Computed values

β-MoB2 [R-3m], Ni substituting for Mo, 1 in 8 by r2SCAN => unit-cell edge length a 3.002 Å, unit-cell parameter c 20.86 Å, average distance from the dopant site to its 10 nearest neighbors 2.366 Å, volume change per atom -0.786 %
ScVO4 [Cmcm], Ta substituting for V, 1 in 6 by HSE06 => unit-cell edge length a 5.713 Å, cell length b 8.524 Å, unit-cell parameter c 6.538 Å, average distance from the dopant site to its 4 nearest neighbors 1.842 Å, volume change per atom 1.572 %
V3W4C2N5 [P3m1, #156], Si_C center (site 1 of 2), 25% Si by r2SCAN => unit-cell edge length a 2.839 Å, unit-cell parameter c 19.84 Å, average distance from the dopant site to its 6 nearest neighbors 2.540 Å, volume change per atom 2.948 %
FeB [P-6m2, #187] by r2SCAN => unit-cell edge length a 2.632 Å, unit-cell parameter c 2.673 Å, calculated density 6.901 g/cm3, average nearest-neighbour interatomic distance 2.024 Å, average distance between Fe and its 6 nearest neighbours 2.024 Å [experiment: FeB (Pnma): density 6.75 g/cm³]
CsGeSbBr6 [P312] by PBEsol => unit-cell edge length a 7.166 Å, unit-cell parameter c 8.091 Å, calculated density 3.723 g/cm3, average nearest-neighbour interatomic distance 2.880 Å, shortest nearest-neighbor distance 2.791 Å
beta-Y2Si2O7, Ge_O center (site 1 of 3), 1 in 21 by HSE06 => unit-cell edge length a 6.998 Å, cell length b 8.802 Å, unit-cell parameter c 4.903 Å, average distance from the dopant site to its 2 nearest neighbors 2.668 Å, volume change per atom 2.921 %
Ti2RhPtCu2Al2 [P-4m2], Ag substituting for Pt, 1 in 4 by r2SCAN => unit-cell edge length a 4.301 Å, unit-cell parameter c 6.111 Å, average distance from the dopant site to its 8 nearest neighbors 2.686 Å, volume change per atom 0.566 %
Ga2AsBi [I-42d, #122] by r2SCAN => unit-cell edge length a 6.019 Å, unit-cell parameter c 11.92 Å
Ni7Cu2 [P-62m] by PBEsol => unit-cell edge length a 6.766 Å, unit-cell parameter c 2.419 Å, calculated density 9.314 g/cm3, average nearest-neighbour interatomic distance 2.382 Å, shortest nearest-neighbor distance 2.362 Å
EuCoGe3 [I4mm], Pb substituting for Ge (6-fold site), 1 in 15 by PBEsol => unit-cell edge length a 4.286 Å, unit-cell parameter c 9.861 Å, average distance from the dopant site to its 2 nearest neighbors 2.510 Å, volume change per atom 2.968 %
In7AlAs8 [I-4m2] by r2SCAN => unit-cell edge length a 8.566 Å, unit-cell parameter c 12.09 Å
ZrPt5 [P2/m, #10] by r2SCAN => unit-cell edge length a 3.967 Å, cell length b 4.027 Å, unit-cell parameter c 6.341 Å, calculated density 18.40 g/cm3, average nearest-neighbour interatomic distance 2.788 Å, average distance between Zr and its 12 nearest neighbours 2.821 Å
δ-YH2 [Fm-3m] by PBEsol (remark: doubtful) => unit-cell edge length a 5.153 Å, average nearest-neighbour interatomic distance 2.231 Å [experiment: a = 5.2 Å (fluorite)]
BaRh2P2 [I4/mmm] by r2SCAN => unit-cell edge length a 3.940 Å, unit-cell parameter c 12.78 Å [experiment: a = 3.931, c = 12.574 Å (ThCr2Si2-type tetragonal, single crystal, single-crystal X-ray diffraction)]
SrBi2S4 [R-3m, #166], Sn_Bi center, 1 in 8 by r2SCAN+D3(BJ) => unit-cell edge length a 4.079 Å, unit-cell parameter c 38.29 Å, average distance from the dopant site to its 6 nearest neighbors 2.829 Å, volume change per atom -0.738 %
Ta4MoC4 [I4/m, #87] by r2SCAN => unit-cell edge length a 6.940 Å, unit-cell parameter c 4.445 Å, calculated density 13.46 g/cm3, average nearest-neighbour interatomic distance 2.136 Å, shortest nearest-neighbor distance 2.128 Å
Sc4BiSe2 [P21/m, #11], Sn_Bi center, 1 in 4 by r2SCAN => unit-cell edge length a 3.936 Å, cell length b 12.84 Å, unit-cell parameter c 6.591 Å, average distance from the dopant site to its 6 nearest neighbors 2.970 Å, volume change per atom -0.083 %
CaLaPd5As2 [P4/mmm, #123] by r2SCAN => unit-cell edge length a 4.336 Å, unit-cell parameter c 8.845 Å
Sc8BiSb5 [I-4, #82] by r2SCAN => unit-cell edge length a 8.745 Å, unit-cell parameter c 8.701 Å
ScCu2Si2 [I4/mmm], Ti substituting for Sc, 1 in 5 by r2SCAN => unit-cell edge length a 3.771 Å, unit-cell parameter c 10.06 Å, average distance from the dopant site to its 16 nearest neighbors 3.012 Å, volume change per atom -1.441 %
Sr3CoZnO6 [R-3c, #167], Cu_Zn center, 1 in 4 by r2SCAN (remark: doubtful) => unit-cell edge length a 9.502 Å, unit-cell parameter c 10.85 Å, average distance from the dopant site to its 6 nearest neighbors 2.204 Å, volume change per atom 0.387 %
IrAl3 [P63/mmc], Co substituting for Al (11-fold site), 1.85% Co by r2SCAN => unit-cell edge length a 4.257 Å, unit-cell parameter c 7.765 Å, average distance from the dopant site to its 11 nearest neighbors 2.640 Å, volume change per atom -0.355 %
In5P2AsSb2 [Cm, #8], Se_P center, 1 in 6 by r2SCAN => unit-cell edge length a 7.593 Å, cell length b 22.10 Å, unit-cell parameter c 4.432 Å, average distance from the dopant site to its 4 nearest neighbors 2.772 Å, volume change per atom 1.921 %
cubic Y2O3 [Ia-3, #206], Gd_Y center (site 2 of 2), 1 in 16 by PBEsol => unit-cell edge length a 10.55 Å, average distance from the dopant site to its 6 nearest neighbors 2.297 Å, volume change per atom 0.317 %